First-principles data

formula & symmetry & system & theory & remark & result & measured \\
\hline
Ta3SnTe6 & P63/mcm & - & MACE-MPA-0 (machine-learned potential) & - & G$_{Hill}$ 21.62 GPa; Hill Young's modulus E$_{H}$ 53.57 GPa; elastic stiffness c11 84.47 GPa; elastic stiffness c12 18.11 GPa; elastic stiffness c13 20.67 GPa; elastic stiffness c33 38.91 GPa & - \\
monoclinic ordered GaAs$_{0.625}$Sb$_{0.375}$ & Cm & - & r2SCAN & doubtful: it includes the strain energy of another functional's geometry & formation enthalpy -0.3 eV per atom & - \\
cubic Rb3Bi & Fm-3m & - & LDA & - & volume per atom 41 Å³/atom & - \\
orthorhombic titanium monosilicide (TiSi) & Cmmm & under uniaxial strain of +1.5% in the [001] direction, other dimensions fixed & rSCAN & - & near-Fermi-level density of states (DOS, window half-width ≈ 0.2 eV) 0.541 states/eV per atom & - \\
trigonal ordered GaSe$_{0.5}$S$_{0.5}$ & P-3m1 & P-3m1-ordered, unlike-pair fraction 0% & GLLB-SC & - & theoretical VBM–CBM gap 2.1 eV & - \\
Nb$_{2}$AlC MAX phase & P6$_{3}$/mmc & cell parameters taken from Nb$_{2}$GaC & PBEsol & - & near-Fermi-level density of states (DOS, window half-width ≈ 0.2 eV) 0.399 states/eV per atom; G$_{Hill}$ 125.2 GPa; Hill Young's modulus E$_{H}$ 309.7 GPa; elastic stiffness c11 335.5 GPa; elastic stiffness c12 99.64 GPa; elastic stiffness c13 143.7 GPa & unstrained Nb2AlC (P63/mmc): shear modulus = 117 GPa (polycrystal, ultrasonic speeds of sound), Young's modulus = 286 GPa \\
trigonal Sr$_{5}$NiSn$_{3}$O$_{12}$ & P31m & - & r2SCAN & - & highest spin moment of any atom 1.520 Bohr magnetons & - \\
monoclinic ordered AlTa$_{0.5}$Nb$_{0.5}$O$_{4}$ & Cm & under biaxial strain of +2% in the (010) plane, other dimensions fixed & PBE & - & theoretical VBM–CBM gap 3.7 eV & - \\